Computed values

When Ga$_3$Al$_5$N$_8$ (P3m1, no. 156) (P3m1 ordering, 38% unlike pairs) is calculated with DFT (PBEsol), the density is 4.381 g/cm3, the mean NN distance is 1.905 Å, the a-axis length is 3.138 Å and the lattice parameter c is 20.27 Å.
When Pd$_3$Cu$_3$Sb$_2$ (Pmm2, no. 25) is calculated with DFT (LDA), the density is 10.61 g/cm3, the mean NN distance is 2.655 Å, the a-axis length is 4.432 Å, the cell parameter along the b axis is 5.719 Å, the lattice parameter c is 4.654 Å and the average Pd-site bond length (first coordination sphere) is 2.751 Å.
We ran DFT (r2SCAN) on Se (C2/m, no. 12) and found that its density is 5.715 g/cm3, its mean NN distance is 2.640 Å, its a-axis length is 6.956 Å, its cell parameter along the b axis is 3.819 Å, its lattice parameter c is 5.188 Å and its conventional unit cell angle β is 92.67 degrees. Measurements on Se (γ) find a density of 4.82 g/cm³.
When Pb$_2$ZrSnO$_6$ (P4/mmm, no. 123) is calculated with DFT (PBE), the density is 8.335 g/cm3, the mean NN distance is 2.242 Å, the a-axis length is 5.859 Å, the lattice parameter c is 4.181 Å and the average nearest-neighbor distance at the 6-coordinate Sn site is 2.069 Å.
We ran r2SCAN+rVV10 on Al$_2$B$_2$N$_3$As (P-6m2, no. 187) and found that its density is 2.514 g/cm3, its mean NN distance is 1.887 Å, its a-axis length is 3.268 Å, its lattice parameter c is 13.75 Å and its average nearest-neighbor distance at the 3-coordinate As site is 1.887 Å.
We ran DFT (r2SCAN) on PtSi (Pmmn, no. 59) and found that its density is 12.75 g/cm3, its mean NN distance is 2.415 Å, its a-axis length is 3.418 Å, its cell parameter along the b axis is 3.443 Å, its lattice parameter c is 4.941 Å and its average nearest-neighbor distance at the 6-coordinate Pt site is 2.518 Å. Experimentally, PtSi (Pnma) has a density of 12.4 g/cm³ (300 K).
We ran DFT (PBE) on Sb$_4$Bi$_3$Br$_3$ (C2/m, no. 12) and found that its density is 6.412 g/cm3, its mean NN distance is 2.969 Å, its a-axis length is 23.85 Å, its cell parameter along the b axis is 4.033 Å, its lattice parameter c is 7.558 Å and its conventional unit cell angle β is 105.3 degrees.
We ran DFT (PBE) on Nb$_2$CrSi$_6$ (C222, no. 21) and found that its density is 5.403 g/cm3, its mean NN distance is 2.519 Å, its a-axis length is 4.662 Å, its cell parameter along the b axis is 8.240 Å, its lattice parameter c is 6.501 Å and its average nearest-neighbor distance at the 10-coordinate Nb site is 2.674 Å.
When 2H-CuScO2 (P63/mmc) is calculated with DFT (PBEsol), the density is 4.626 g/cm3, the mean NN distance is 1.890 Å, the a-axis length is 3.207 Å, the lattice parameter c is 11.32 Å and the average nearest-neighbor distance at the 6-coordinate Sc site is 2.111 Å. Experimentally, it has a = 3.217, c = 11.405 Å (200 K, diffraction).
We ran DFT (PBEsol) on B2 CuPd (Pm-3m, no. 221) ((001) in-plane biaxial strain of +1%) and found that its density is 10.81 g/cm3, its mean NN distance is 2.570 Å, its minimum distance from Pd to its nearest neighbors is 2.570 Å, its d$_{max}$ from Pd to its first coordination shell is 2.570 Å and its out-of-plane strain normal to (001) is -1.592 %.
When NbW$_3$ (Cmmm, no. 65) is calculated with DFT (PBEsol), the density is 16.68 g/cm3, the mean NN distance is 2.724 Å, the a-axis length is 3.170 Å, the cell parameter along the b axis is 4.492 Å, the lattice parameter c is 9.008 Å and the average nearest-neighbor distance at the 8-coordinate Nb site is 2.771 Å.
When Sc$_2$O$_3$ (R-3c, no. 167) is calculated with DFT (PBE), the density is 3.830 g/cm3, the mean NN distance is 2.079 Å, the a-axis length is 5.372 Å, the lattice parameter c is 14.36 Å and the average nearest-neighbor distance at the 6-coordinate Sc site is 2.147 Å. Experiment gives Sc2O3 (cubic, Ia-3) a density of 3.864 g/cm³ (298 K).